Computed values

Formula  Symmetry  Functional  Result  observed
defect chalcopyrite CdGa2Se4  I-4  the RPA on formation and cohesion (on r2SCAN's orbitals)  formation energy E_f at the RPA level -0.76 eV per atom; atomisation energy per atom within the random phase approximation (RPA) 3.04 eV per atom  -
LaNiAs2  P4/nmm  r2SCAN+rVV10  net magnetization 0.00 μ_B/atom  -
Bi6Cr2O15  Ccc2  DFT-HSE06  formation energy from the elements -1.31 eV per atom  -
delta-yttrium dihydride  -  DFT-r2SCAN  volume 11.7 Å^3/atom  volume 11.71 Å³/atom (diffraction)